Computed values

1. sudovikovite (platinum(IV) selenide), point defect Ta(Pt), site fraction 1/18: DFT-HSE06 (remark: doubtful: it includes the strain energy of another functional's geometry) substitution energy -0.28 eV
2. monoclinic LaCN2Cl (space group P21/m): DFT-r2SCAN density 4.444 g/cm³, mean distance to the nearest neighbour 1.854 Å, lattice constant a 5.340 Å, lattice constant b 4.027 Å, lattice constant c 7.578 Å, β of the conventional cell 100.5 °; vs measured: a = 5.33, b = 4.03, c = 7.545 Å (single crystal, 293 K, single-crystal X-ray diffraction, on the paper's own axes)
3. monoclinic Y2SnTe4 (space group C2/m), (001) facet, 20.3 Å thick layer: r2SCAN+D3(BJ)-ATM (remark: doubtful: it includes the strain energy of another functional's geometry) surface energy 0.99 J/m2
4. SrAg2AlSe4 (space group I222), (001) surface, 7.8 Å film: PET-OMAD-S (machine-learned potential) surface energy 0.34 J/m2
5. tetragonal VW3Pd2 (space group P4mm): DFT-r2SCAN volume 15.1 Å³/atom
6. orthorhombic Ir2Si (space group Pnma), point defect Sn(Si), site fraction 1/8: OFR2 density of states within about 0.4 eV of the Fermi level 0.504 states/eV per atom
7. tetragonal In3SbSe2 (space group I4/mmm): DFT-r2SCAN lattice constant a 4.221 Å, lattice constant c 17.63 Å
8. akimotoite (magnesium metasilicate), point defect Fe(Si), x_Fe = 25%: DFT-PBEsol net spin moment of the cell 2 μB, largest spin moment on one atom 1.621 μB